Calculated properties

Within GGA-PBEsol, Mo<sub>3</sub>CrRh<sub>11</sub>Pt in Amm2 (remark: the magnetic order is undecided) is found to have a highest magnetic moment on any atom of 1.58 μ_B, a net magnetization of 0.00 T, an abs(P(E<sub>F</sub>)) of 0.00 % and an energetic preference for ferromagnetism over the lowest-lying alternative ordering of -2 meV per magnetic atom.
Within r2SCAN+rVV10, Bi<sub>4</sub>Se<sub>5</sub> in P2<sub>1</sub>/m is found to have a calculated density of 7.69 g/cc, a ΔE vs. competing phases of 13 meV atom⁻¹, an energy of cohesion of 3.03 eV/atom and a density of states at the Fermi energy of 0.00 per eV per atom.
BaMg<sub>2</sub>Sb<sub>2</sub> in P-3m1 was studied in r²SCAN, where its calculated density equals 4.38 g/cc, its ΔE vs. competing phases equals -112 meV atom⁻¹ and its energy of cohesion equals 3.08 eV/atom. Experiment gives it a density of 4.47 g/cm³ (Al2CaSi2 type, X-ray density).
Fe<sub>3</sub>Co<sub>3</sub>Rh<sub>2</sub> in Amm2 (double counting: fixed, kelvin: 600) was studied in r2SCAN+DMFT at 600 K with a fixed double counting, paramagnetic, where its DMFT spectral gap in the paramagnetic state equals 0.0 eV, its maximum single-axis long-lived local moment of the paramagnetic phase from DMFT equals 2.50 μ_B and its largest single-axis instantaneous local moment from dynamical mean-field theory equals 2.73 μ_B.
Within vdW-DF3-opt2, hexagonal Bi<sub>2</sub>Ge<sub>2</sub>Te<sub>5</sub> is found to have a calculated band gap of 0.52 eV.
SrFeAsO in I-4m2 was studied in r²SCAN, where its highest magnetic moment on any atom equals 3.50 μ_B, its net magnetization equals 0.00 T, its abs(P(E<sub>F</sub>)) equals 0.00 % and its energetic preference for ferromagnetism over the lowest-lying alternative ordering equals -254 meV per magnetic atom.
CoInIrS<sub>4</sub> in Cm was studied in r2SCAN+rVV10, where its calculated density equals 6.32 g/cc, its ΔE vs. competing phases equals 48 meV atom⁻¹ and its energy of cohesion equals 4.49 eV/atom.
BaNi<sub>2</sub>TiO<sub>6</sub> in Cmc2<sub>1</sub> was studied in r2SCAN+U, where its calculated density equals 5.34 g/cc and its ΔE vs. competing phases equals 71 meV atom⁻¹.
Within r²SCAN, anatase iridium oxide is found to have a volume of 12.1 Å3/atom. In the lab, IrO2 (P42/mnm) shows a volume of 10.68 Å³/atom (diffraction).
CrTa5N3 in Cm was studied in r²SCAN, where its volume equals 12.9 Å3/atom.
Fe<sub>3</sub>O<sub>2</sub>F<sub>5</sub> in P2<sub>1</sub>/c was studied in r2SCAN+U, where its calculated density equals 4.22 g/cc and its ΔE vs. competing phases equals 27 meV atom⁻¹.
Within r²SCAN, a (112) slab of dicobalt boride in I4/mcm is found to have an E<sub>surf</sub> of 2.77 J/m2.
Within r²SCAN, Ca2LaGaS5 in Cmc21 is found to have a ΔE<sub>f</sub> of -1.99 eV/atom.
A (101) slab of ZrNb<sub>2</sub>MoAs<sub>4</sub> in Pm was studied in r²SCAN, where its E<sub>surf</sub> equals 1.31 J/m2.
Within r²SCAN, CsLiMgH<sub>4</sub> in P2<sub>1</sub>/m is found to have a calculated density of 2.29 g/cc, a ΔE vs. competing phases of 38 meV atom⁻¹ and an energy of cohesion of 2.24 eV/atom.
Mg<sub>2</sub>InRuO<sub>6</sub> in R3 was studied in r²SCAN, where its volume equals 10.9 Å3/atom.